Computed values

| Formula | Space group | Case | Theory | Remark | Result | experiment |
|---|---|---|---|---|---|---|
| HfTiO4 | Pmc21 | -1.5% biaxial strain in the (100) plane | DFT (r2SCAN) | - | low-frequency dielectric constant 17.6 | unstrained HfTiO4 (phase not stated): static permittivity = 34.6 (ceramic, furnace-cooled (low) form) |
| θ-tantalum nitride | P-6m2 | +3.6% strain along [0001], no Poisson relaxation | PET-OMat-S (machine-learned potential) | without LO-TO splitting | highest Γ-point phonon frequency 469 cm-1 | - |
| orthorhombic Li2AgCl3 | Immm | +2.4% (100) biaxial strain | PW91 | - | conduction-band effective mass 0.44 mₑ | - |
| Fe2P-type palladium silicide | - | -2% (0001) biaxial strain | DFT (r2SCAN) | - | density of states N(E) averaged over approximately EF ± 0.2 eV 0.218 states/eV per atom; strain-induced change in total energy 6.198 meV/atom; mean in-plane stress (negative in compression) -3.206 GPa | - |
| hexagonal Zr10Al3As3 | P-62m | - | SevenNet-0 (machine-learned potential) | - | bulk elastic modulus 104 GPa | - |
| tetragonal Sr2ZrTiO6 | P4mm | - | WC | - | computed minimum direct energy gap 2.329 eV | - |
| trigonal HfTi2MoN4 | P3m1 | under an applied pressure of 1.5 GPa | DFT (PBE) | - | a-axis lattice constant 2.967 angstrom; c-axis lattice parameter 10.72 angstrom; calculated density 8.660 g/cc; mean nearest-neighbour distance 2.147 angstrom; distance from nitrogen to the closest atom in its first coordination shell 2.111 angstrom; first-shell N bond distance (max.) 2.292 angstrom | - |
| trigonal CaZn2O3 | P3m1 | - | SevenNet-0 (machine-learned potential) | - | second-order elastic constant C44 10.74 GPa | - |
| tetragonal ordered Ta0.5Nb0.5Se4 | P422 | - | PET-MAD-S 1.6 (machine-learned potential) | - | volume 23.0 A^3/atom | - |
| monoclinic VMo3C2 | Pc | -1% (001) biaxial strain | DFT (PBEsol) | - | density of states N(E) averaged over approximately EF ± 0.4 eV 0.566 states/eV per atom; strain-induced change in total energy 4.044 meV/atom; mean in-plane stress (negative in compression) -5.420 GPa | - |
| cubic PbTiO3 | Pm-3m | - | DFT (PBE) | - | volume 12.6 A^3/atom | PbTiO3 (P4mm): volume = 12.62 Å³/atom (298 K, diffraction) |
| MgCdZn2S4 | P3m1 | -2% uniaxial strain along [0001] | DFT (PBEsol) | - | conduction-band effective mass 0.16 mₑ | - |
| SiGeSeS3 | P1 | - | PET-MAD-S 1.6 (machine-learned potential) | without LO-TO splitting | highest Γ-point phonon frequency 508 cm-1 | - |
| tetragonal ZrTi3Nb2N6 | P4/mmm | - | DFT-LDA | - | density of states N(E) averaged over approximately EF ± 0.4 eV 0.441 states/eV per atom | - |
| trigonal In2NAs | P3m1 | - | DFT (PBEsol) | - | lowest zone-centre optic mode frequency (negative when imaginary) 47.34 cm-1 | - |
| 2H-PbI2 | P-3m1 | -3.6% biaxial strain in the (0001) plane, other dimensions held | PBE+D3(BJ) | - | lowest zone-centre optic mode frequency (negative when imaginary) 68.08 cm-1; mean clamped-ion dielectric constant 6.897; directionally averaged long-wavelength refractive index 2.626 | unstrained PbI2 (P-3m1): electronic permittivity = 6.1 (in the basal plane, infrared reflectivity), refractive index = 2.7 |
| tetragonal Sr2ZrNbO6 | P4/mmm | under an applied pressure of 4.5 GPa | DFT (PBE) | - | density of states N(E) averaged over approximately EF ± 0.2 eV 0.206 states/eV per atom | - |
| ordered Hf0.5Zr0.5S2 | - | two-dimensional (2D) nanosheet | DFT (r2SCAN) | - | ionization potential (IP) 6.78 eV | - |
| Cu2Bi2AsNCl2 | R3m | at 1.5 GPa | DFT-LDA | - | volume 18.5 A^3/atom | - |
| α-cesium chloride | Pm-3m | -0.75% (111) biaxial strain | DFT (r2SCAN) | - | computed minimum direct energy gap 5.896 eV | unstrained CsCl (Pm-3m): band gap = 8.4 eV (approximate, exciton absorption not clearly separated, optical absorption) |
| tetragonal ordered Cd0.5Hg0.5Te | P-4m2 | -1% (100) biaxial strain | SevenNet-0+D3(BJ) (machine-learned potential) | - | strain-induced change in total energy 1.005 meV/atom; mean in-plane stress (negative in compression) -0.452 GPa | - |
| orthorhombic Sb3B5N8 | Pmm2 | in the Al3B5N8 lattice | rev-vdW-DF2 | - | density of states N(E) averaged over approximately EF ± 0.4 eV 0.253 states/eV per atom | - |
| orthorhombic Sr2CoMnO5 | Ima2 | - | DFT (r2SCAN) | - | largest on-site spin moment 3.690 Bohr magnetons | - |
| tetragonal ordered ZnS0.5Se0.5 | P-4m2 | - | AM05 | - | ΔHf -0.70 eV/atom | - |